Task: estimate the r²SCAN result for Sn3SiO8 (space group P3_221).
Answer: magnetic moment 0.0 μB/atom

Experiment gives Co0.5Zn0.5Fe2O4 (alloy, Fd-3m) a saturation moment per atom of 0.8286 μB (nanostructure, 4 K, VSM to 10 T).
Q: What does r2SCAN+U give for ZnCoFe4O8 (space group R3m)?
A: The magnetic moment is 0.9 μB/atom.

Q: What does r²SCAN give for Ta3GaSi (space group Pmc21)?
A: The magnetic moment is 0.0 μB/atom.

Task: estimate the r²SCAN result for SmYFe6 (space group R3m) (remark: 4f moments left out).
Answer: magnetic moment 1.7 μB/atom